DFT results

Q: What does rev-vdW-DF2 give for scheelite-type yttrium orthovanadate (biaxial ε_∥ = -2%, (100) plane)?
A: The energy difference ΔE with respect to the unstrained lattice is 6.489 meV/atom and the mean biaxial stress (tension positive) is -4.398 GPa.

Q: What does vdW-DF3-opt2 give for VC in Cmcm (on the lattice of VB)?
A: The electronic density of states near the Fermi level (within about 0.2 eV) is 0.798 states/eV per atom and the mean magnitude of the group velocity on the Fermi surface is 3.608 10⁵ m/s.

Q: What does hybrid DFT (HSE06) give for KSe8 in I-4m2?
A: The cell volume per atom is 36.3 Å³ per atom.

Task: estimate the DFT (r2SCAN) result for HfV2C2 in Immm (remark: without LO-TO splitting).
Answer: top zone-centre optical mode 689 cm⁻¹

Q: What does CHGNet 0.3.0 (machine-learned potential) give for AlGa2P3 in I-4m2?
A: The cell volume per atom is 20.9 Å³ per atom.

Q: What does DFT (PBEsol) give for InNi2PdSb in P3m1 (remark: without LO-TO splitting)?
A: The top zone-centre optical mode is 275 cm⁻¹.

Task: estimate the hybrid DFT (HSE06) result for Ga2AlAsP4 in Amm2.
Answer: cell volume per atom 21.0 Å³ per atom

Q: What does DFT (r2SCAN) give for ordered Ba0.5Ca0.5CuGa in P-3m1?
A: The c-axis resistivity scaling figure of merit (ρ_0λ) is 83.25 10⁻¹⁶ Ω m².

Q: What does hybrid DFT (HSE06) give for dimolybdenum nitride (Mo2N) in R-3m?
A: The electronic density of states near the Fermi level (within about 0.2 eV) is 0.387 states/eV per atom and the mean magnitude of the group velocity on the Fermi surface is 4.993 10⁵ m/s.

Q: What does DFT (PBEsol) give for Sr2AsBr in R-3m?
A: The single-crystal elastic constant C13 is 18.73 GPa, the single-crystal elastic constant C33 is 41.56 GPa, the single-crystal elastic constant C44 is 18.47 GPa, the Hill-averaged Poisson ratio is 0.245, the longitudinal wave velocity of the polycrystalline aggregate is 3.593 km s⁻¹ and the shear sound speed (polycrystalline) is 2.088 km s⁻¹.

Task: estimate the AM05 result for ordered Hf0.5Ti0.5TaGe in P4mm.
Answer: electronic density of states near the Fermi level (within about 0.4 eV) 0.503 states/eV per atom

Task: estimate the PET-MAD-S 1.6 (machine-learned potential) result for Ag5Pt in P-62m.
Answer: cell volume per atom 17.0 Å³ per atom

Task: estimate the DFT (r2SCAN) result for PdAu2SrGe in Imm2.
Answer: electronic density of states near the Fermi level (within about 0.2 eV) 0.433 states/eV per atom, direction-averaged Drude plasma frequency 5.029 eV and product of resistivity and electron mean free path, averaged over directions 14.40 10⁻¹⁶ Ω m²

Q: What does hybrid DFT (HSE06) give for 4H-silicon carbide (+3% shear deformation between [0001] and [1-100])?
A: The calculated energy gap is 2.99 eV.
When unstrained SiC (4H polytype, P63mc) is measured, the band gap is 3.26 eV.

Task: estimate the DFT (PBEsol) result for In2Cd4ZnS8 in I-4m2 (remark: doubtful).
Answer: mean electronic dielectric constant ε_∞ 6.392 and n_∞ (orientational average) 2.528

Task: estimate the PET-OMat-S (machine-learned potential) result for Al3AsSb2 in P63mc.
Answer: VRH shear modulus G 30.51 GPa, Young's modulus E in the Hill approximation 76.75 GPa, single-crystal elastic constant C11 95.78 GPa, single-crystal elastic constant C12 36.48 GPa, single-crystal elastic constant C13 23.81 GPa and single-crystal elastic constant C33 115.7 GPa

Task: estimate the hybrid DFT (HSE06) result for NaCsO in P4/nmm.
Answer: heat of formation -1.05 eV atom⁻¹

Task: estimate the rev-vdW-DF2 result for AuCaSi in P-6m2.
Answer: cell volume per atom 20.7 Å³ per atom

Q: What does hybrid DFT (HSE06) give for Zn4Cu6VTa in I4/mmm?
A: The calculated energy gap is 0.00 eV.

Task: estimate the DFT (PBEsol) result for ordered RbGaSi0.5Ge0.5 in P-6m2 (biaxial ε_∥ = +1%, (0001) plane).
Answer: energy difference ΔE with respect to the unstrained lattice 2.220 meV/atom and mean biaxial stress (tension positive) 1.201 GPa

Task: estimate the DFT (PBEsol) result for GaGd3O in Pm-3m (remark: not the ground state).
Answer: single-crystal elastic constant C44 42.06 GPa, highest spin moment of any atom 6.893 μB, Hill-averaged Poisson ratio 0.258, longitudinal wave velocity of the polycrystalline aggregate 4.146 km s⁻¹, shear sound speed (polycrystalline) 2.369 km s⁻¹ and Debye temperature Θ_D from the average sound velocity 285.3 K

Q: What does DFT (PBEsol) give for β1-trinickel silicide (uniaxially strained by +2% along [110], zero transverse strain)?
A: The electronic density of states near the Fermi level (within about 0.2 eV) is 0.567 states/eV per atom, the mean magnitude of the group velocity on the Fermi surface is 1.490 10⁵ m/s, the energy difference ΔE with respect to the unstrained lattice is 5.039 meV/atom and the σ (uniaxial, tension positive) is 7.524 GPa.

Q: What does DFT (PBEsol) give for Pb5CdSe6 in C2/m?
A: The cell volume per atom is 27.4 Å³ per atom.

Task: estimate the DFT (r2SCAN) result for Rb4CsH5 in R-3m (remark: doubtful).
Answer: average electron effective mass 0.55 m₀